crystal	symmetry	system	functional	V/N [Å³ per atom]	experiment
27R-SiC	R3m	-	PET-OMAD-S (machine-learned potential)	10	volume = 10.34 Å³/atom (27-layer polytype, diffraction)
Ge3TiO8	#215	-	MACE-MPA-0 (machine-learned potential)	9	-
akimotoite (MgSiO3)	R-3	-	LDA	9	volume = 8.75 Å³/atom (diffraction)
Sr3ZrTi2O9	#123	biaxially strained by -3% in the (001) plane	PET-OMAD-S (machine-learned potential)	12	-
4H-SnSe2	#186	-	r²SCAN+D3(BJ)	26	SnSe2 (P-3m1): volume = 25.74 Å³/atom (diffraction)
GeBiSb3Te7	#156	-	rev-vdW-DF2	32	-
Co4GeSi	Pmc21	no spin	PBEsol	11	-
PbZnSSe	#156	-	PET-OMat-S (machine-learned potential)	29	-
Mg3Al2O6	R3m	at 8 GPa	PBEsol	10	-
ordered Hf0.5Ti0.5S2	#164	biaxially strained by +1% in the (0001) plane	PET-OMat-S+D3(BJ) (machine-learned potential)	20	-
cristobalite-type GeO2	#92	biaxially strained by -1.2% in the (001) plane	PBEsol	15	unstrained GeO2 (P42/mnm): volume = 9.26 Å³/atom (diffraction)
ScTaSbP	#187	uniaxially strained by -1.2% along [1-100]	PET-OMat-S (machine-learned potential)	20	-